| Crystal | Space group | Case | Functional | Mean atomic volume [Å³ per atom] | expt. |
|---|---|---|---|---|---|
| Al3PAs2 | No. 119 | uniaxial [100] strain of +2.25% | r2SCAN | 22.3 | - |
| SiGeO4 | No. 30 | - | PBEsol | 8.4 | - |
| In2GaN3 | Cm | -1.2% uniaxial strain along [001] | PBE | 14.5 | - |
| TeMoO6 | No. 123 | 7.5 GPa | PBEsol | 13.1 | - |
| CaZrAg2Pb2 | No. 189 | 2 GPa | r²SCAN+rVV10 | 22.8 | - |
| PbGe5C2 | P3m1 | - | rev-vdW-DF2 | 18.0 | - |
| wurtzite InP | No. 186 | - | GFN1-xTB (tight binding) | 26.7 | InP (F-43m): volume 25.27 Å³/atom (diffraction) |
| ScBiAl2O6 | No. 146 | (0001) biaxial strain, ε = +2% | r2SCAN | 10.7 | - |